Simulation summary

PBE+D3(BJ) run on TiSSe in P3m1, Te substituting for Se (TeSe), 1/9 substitution finished: lattice constant a = 3.423 angstrom, unit cell dimension c = 5.802 angstrom, average distance from the dopant site to its 3 nearest neighbors = 2.758 angstrom, relative change in volume per atom = 1.600 %
HSE06@PBE run on InAl3O6 in Cm finished: computed energy gap = 4.80 eV
GGA-PBEsol run on GeBi2Te4, neutral Bi vacancy (site 2 of 2) in a sheet, under +1% of biaxial strain in its plane, 28-atom cell (remark: doubtful: the moment doesn't fit the electron count, so bands are partly filled on this k-mesh) finished: net spin magnetic moment per cell = 0.783 Bohr magnetons, largest local spin magnetic moment μ_spin = 0.116 Bohr magnetons
rVV10 run on NbMoSi3C5 in Cm finished: DOS near EF (about ±0.4 eV) = 0.502 states/eV per atom
GGA-PBE run on lead scandium tantalate in Amm2, Al substituting for Pb (AlPb), 1/6 substitution finished: lattice constant a = 8.159 angstrom, b-axis lattice constant = 5.841 angstrom, unit cell dimension c = 5.956 angstrom, average distance from the dopant site to its 3 nearest neighbors = 1.842 angstrom, relative change in volume per atom = -0.329 %
SevenNet-l3i5 (machine-learned potential) run on NiAs-type nickel bismuthide finished: atomic volume = 19.8 Å³/atom
DFT-LDA run on WMo in Imma, (010) surface plane, slab thickness = 6.7 Å finished: DOS near EF (about ±0.2 eV) = 0.836 states/eV per atom
PBEsol+D3(BJ) run on B3 zinc(II) oxide finished: computed energy gap = 0.52 eV [expt.: band gap = 3.27 eV (zinc blende)]
GGA-PBE run on Hg4SeSTe2 in Pm (remark: doubtful: it includes the strain energy of another functional's geometry) finished: energy of mixing ΔE_mix (reference states: Hg2SeTe and Hg2STe, both in space group P3m1) = -0.365 meV per atom
r²SCAN run on calcium fluoride in Pmc21, (010) surface plane, slab thickness = 12.5 Å finished: conduction band minimum below the vacuum level = 1.85 eV
GGA-PBE run on W2MoSi6 in C222, neutral Mo-on-W antisite, 36-atom cell, from the pure elements (remark: doubtful: it includes the strain energy of another functional's geometry) finished: energy of formation = -0.58 eV
PBEsol+D3(BJ) run on MgZnF4 in P-421m (remark: doubtful: it includes the strain energy of another functional's geometry) finished: E_form = -2.89 eV atom⁻¹
r2SCAN+D3(BJ)+SOC run on dibarium nitride in R-3m finished: DOS near EF (about ±0.2 eV) = 0.504 states/eV per atom, avg. Fermi velocity vF = 3.205 10⁵ m/s
GGA-PBEsol run on Ti2PdAu in Pmm2 finished: lattice constant a = 2.760 angstrom, b-axis lattice constant = 4.617 angstrom, unit cell dimension c = 4.901 angstrom
r²SCAN run on YSc3InN5 in Imm2, neutral missing Sc atom (VSc) (site 2 of 3), cell size N_atoms = 30 (remark: doubtful: the moment doesn't fit the electron count, so bands are partly filled on this k-mesh) finished: net spin magnetic moment per cell = 2.342 Bohr magnetons, largest local spin magnetic moment μ_spin = 0.284 Bohr magnetons
GGA-PBEsol run on GaAl2As3, (100) film, about 10 Å thick ({110} on the underlying cubic axes) finished: VBM depth below vacuum = 5.24 eV
HSE run on orthorhombic germanium monoselenide, two-dimensional structure, 3-layer stack finished: VBM depth below vacuum = 4.84 eV [expt.: GeSe (orthorhombic (GeS-type, Pnma)): ionisation energy = 5.47 eV (photoemission)]
AM05 run on YCI, two-dimensional structure finished: DOS near EF (about ±0.4 eV) = 0.233 states/eV per atom
GGA-PBE run on MoSiC2 in P3m1, Ga substituting for Si (site 1 of 2), 25% Ga finished: DOS near EF (about ±0.4 eV) = 0.446 states/eV per atom
GGA-PBEsol run on Ga3AsSb2 in P3m1, (11-20) surface plane, slab thickness = 4.2 Å finished: conduction band minimum below the vacuum level = 3.88 eV
LDA+U run on titanium orthosilicate in Cmmm, (100) surface plane, slab thickness = 9.4 Å finished: computed energy gap = 0.98 eV
GGA-PBEsol run on BaSi in Cmcm, (100) surface, 7.4 Å film finished: surface energy σ = 0.89 J/m²
PBE+D3(BJ) run on BiSb3SeTe5 in Cm, neutral Te vacancy (site 3 of 5), 30-atom cell finished: mean outward NN displacement Δr around the defect = -0.159 angstrom, maximum atomic displacement in the host lattice = 0.172 angstrom
r²SCAN run on LaPt2Si2 in P4/nmm, (110) surface plane, slab thickness = 4.3 Å finished: surface energy σ = 1.36 J/m²
r²SCAN run on GeSiCSn in P3m1, (11-20) surface plane, slab thickness = 3.7 Å finished: computed direct band gap = 0.913 eV
GGA-PBE run on BiSbSeTe2, sheet (remark: doubtful) finished: conduction band minimum below the vacuum level = 4.36 eV
GGA-PBE run on Na2BiSbO4 in C2, (100) surface plane, slab thickness = 14.7 Å finished: computed energy gap = 1.50 eV
GGA-PBEsol run on TiNiGe2 in Pmn21, (110) surface, 9.8 Å film finished: vacuum work function = 4.55 eV
PET-OMAD-S (machine-learned potential) run on Na3Bi in Fm-3m finished: atomic volume = 27.5 Å³/atom
GGA-PBEsol run on orthorhombic calcium chloride in Pnnm (remark: doubtful: it includes the strain energy of another functional's geometry) finished: E_form = -2.45 eV atom⁻¹ [expt.: formation enthalpy = -795.4 kJ/mol (298 K)]
GGA-PBE run on A15 Ti3Sb, P substituting for Sb (PSb), 25% P doping finished: DOS near EF (about ±0.4 eV) = 1.266 states/eV per atom
r²SCAN run on Na2ClBr in R-3m, (11-20) surface plane, slab thickness = 15.9 Å finished: surface energy σ = 0.35 J/m²